Calculated properties

Crystal	Symmetry	System	expt.	Method	Remark	Result
ordered Zn₀.₇₅Cd₀.₂₅Cl₂	R3̄m	point defect Cd(Zn)⁰, 24-atom cell, from the pure elements	-	PBEsol+D3(BJ)	doubtful: it includes the strain energy of another functional's geometry	defect formation energy 0.05 eV
n = 2 Ruddlesden–Popper Ti₂Sr₃O₇	-	point defect V(O)⁰ (site 3 of 3), 48-atom cell, from the pure elements	-	r2SCAN+rVV10	doubtful: it includes the strain energy of another functional's geometry	defect formation energy 5.78 eV
HfZr	P-6m2	-	-	PBEsol	-	computed band gap 0.00 eV
GST-124	R3m	point defect Ga(Ge), 1 in 4	-	rev-vdW-DF2	-	lattice constant a 4.264 Å; lattice constant c 41.34 Å; mean distance from the doped site to its 3 nearest neighbours 2.839 Å; change in volume per atom -0.514 %
SnTiO₄ (100)	I4̄m2	3.9 Å film	-	PBE	-	surface energy 0.54 J/m2
AgNaCl₂ (110)	P4/mmm	11.0 Å film	-	PBE	doubtful: it includes the strain energy of another functional's geometry	surface energy 0.09 J/m2
Li4BaN2	I41/amd	-	-	PBE	-	volume 15.1 Å³/atom
TiSc₃N₄	Pm3̄m	-	-	LDA	-	energy of formation -2.29 eV/atom
AlW₂Mo	Imm2	-	-	r²SCAN	-	density 13.12 g/cm³; mean distance to the nearest neighbour 2.671 Å; lattice constant a 3.189 Å; lattice constant b 4.436 Å; lattice constant c 8.779 Å; mean distance from Mo to its 8 nearest neighbours 2.722 Å
Sn2SSe3	Pm	sheet, 1 layer	-	rev-vdW-DF2	doubtful	ionization energy 6.28 eV
InSc₅N₆ (100)	C2/m	4.8 Å film	-	HSE03	-	computed band gap 0.00 eV
caesium triiodide (010)	Pnma	6.8 Å film	bulk CsI3 (Pnma): band gap 1.79 eV (single crystal)	PBE0@PBE	-	computed smallest direct gap 3.558 eV
TiZrNbN₃	Fmm2	-	-	r²SCAN	-	volume 10.9 Å³/atom
SiGe2N4	Fd-3m	-	-	PBEsol	-	volume 9.4 Å³/atom
ilmenite-type zinc metatitanate	R3̄	point defect Oᵢ⁰, 40-atom cell, from the pure elements	-	PBE	doubtful: it includes the strain energy of another functional's geometry	defect formation energy 2.15 eV
Fe₂Lu	Fd3̄m	point defect Zn(Fe), 1 in 16	-	LAK	doubtful	net spin moment of the cell 26.89 μB